Simulation summary

ZrNb2ReS8 (space group No. 156), +1.6% isotropic strain within the (0001) plane | r2SCAN+D3(BJ) | lowest optical phonon frequency at Γ (imaginary shown as negative) 16.30 1/cm
MgTa2O6 (space group No. 136), -1.5% isotropic strain within the (001) plane | r2SCAN | cell length a 4.653 angstrom | cell parameter along the c axis 9.279 angstrom | crystal density 7.970 g/cm³ | average nearest-neighbor distance 1.981 angstrom | shortest O nearest-neighbour distance 1.968 angstrom | distance from O to its farthest first-shell neighbor 2.096 angstrom [experimental value: unstrained MgTa2O6 (trirutile, P42/mnm): a = 4.713, c = 9.187 Å]
CsRbHOCl (space group No. 1) | MACE-MPA-0 (machine-learned potential) | lowest optical phonon frequency at Γ (imaginary shown as negative) 37.98 1/cm
ordered CuAlSe0.5S1.5 (space group No. 5) | HSE06 | mean atomic volume 19 Å³ per atom
NaAgMgSiTe4 (space group I-4) | PBEsol | theoretical lowest direct band-gap energy E_dir 1.513 eV
Ni3Sn (space group No. 194), (0001) in-plane biaxial strain of +1.6%, no out-of-plane cell relaxation | r2SCAN | average nearest-neighbor distance 2.566 angstrom | shortest Sn nearest-neighbour distance 2.650 angstrom | distance from Sn to its farthest first-shell neighbor 2.665 angstrom
YCuPdIn (space group No. 216), using the YPtPdIn cell parameters | BEEF-vdW | DOS within ~0.2 eV of EF 0.626 states/eV per atom | Fermi-surface average of vF 5.475 10⁵ m/s
ScZrV2As2 (space group No. 107) | PBEsol | DOS within ~0.2 eV of EF 0.425 states/eV per atom | shear modulus (VRH average) 84.73 GPa | E_Hill 214.5 GPa | C11 219.9 GPa | C12 131.7 GPa | C13 95.44 GPa
Cs2PtI6 (space group No. 225) | HSE12 | theoretical band-gap energy 1.8 eV [experimental value: optical gap 1.3 eV (powder, UV-vis-NIR with integrating sphere)]
VFe3 (space group No. 221), uniaxial strain ∥ [111]: +1%, transverse dimensions constant | r2SCAN (remark: doubtful) | lowest optical phonon frequency at Γ (imaginary shown as negative) 171.0 1/cm
Ba2CoIr3Cu2 (space group No. 6) | r2SCAN | formation energy from the elements -0.2 eV per atom
Hg4SSeTe2 (space group P3m1) | HSE06 | theoretical band-gap energy 0.0 eV
PtZn2Al (space group P63/mmc) | PET-OMat-S (machine-learned potential) (remark: without LO-TO splitting) | top zone-centre optical mode 339 1/cm
Zr2Ru3Sn (space group No. 164) | PBEsol | shear modulus (VRH average) 101.3 GPa | E_Hill 261.5 GPa | C11 343.2 GPa | C12 140.3 GPa | C13 142.8 GPa | C33 329.8 GPa
In4Ga2P5As (space group P3m1) | HSE06 | conduction-band effective mass 0.09 m0
Xe (space group No. 194), at p = 4.5 GPa | vdW-DF3-opt1 | mean atomic volume 40 Å³ per atom
ordered LiTe0.5S0.5 (space group No. 8) | AFQMC | cohesive energy per atom 3.122 eV per atom
wurtzite CdSe (space group P63mc), at 4 GPa | r2SCAN | cell length a 4.246 angstrom | cell parameter along the c axis 6.939 angstrom | crystal density 5.868 g/cm³ | average nearest-neighbor distance 2.600 angstrom | shortest Cd nearest-neighbour distance 2.600 angstrom | distance from Cd to its farthest first-shell neighbor 2.603 angstrom [experimental value: CdSe (hexagonal, class 6mm, P63mc) at ambient pressure: density 5.68 g/cm³; CdSe (hexagonal, point group 6mm, P63mc) at ambient pressure: a = 4.3 Å (single crystal)]
MgAlSiN3 (space group No. 4) | PBEsol | hole conductivity effective mass (directional harmonic mean) 1.404 m0 | shear modulus (VRH average) 109.1 GPa | E_Hill 273.7 GPa | ν (Hill average) 0.254 | longitudinal wave velocity of the polycrystalline aggregate 10.22 km s⁻¹
Ba2SrRuS6 (space group R-3) | MACE-MPA-0 (machine-learned potential) (remark: not the ground state) | C11 76.24 GPa | C12 50.72 GPa | C13 28.33 GPa | C33 52.11 GPa | C44 8.11 GPa
ordered Sc0.5Al0.5N (space group No. 115), at p = 2 GPa | r2SCANh | theoretical lowest direct band-gap energy E_dir 4.116 eV
LiHgBr3 (space group No. 12), +0.5% isotropic strain within the (001) plane | CHGNet 0.3.0+D3(BJ) (machine-learned potential) | lowest optical phonon frequency at Γ (imaginary shown as negative) 15.70 1/cm
Sr4SnSi2GeO12 (space group P1) | MACE-MPA-0 (machine-learned potential) | formation energy from the elements -2.7 eV per atom
TiFeIrZn (space group No. 216) | MACE-MPA-0 (machine-learned potential) | lowest optical phonon frequency at Γ (imaginary shown as negative) 169.4 1/cm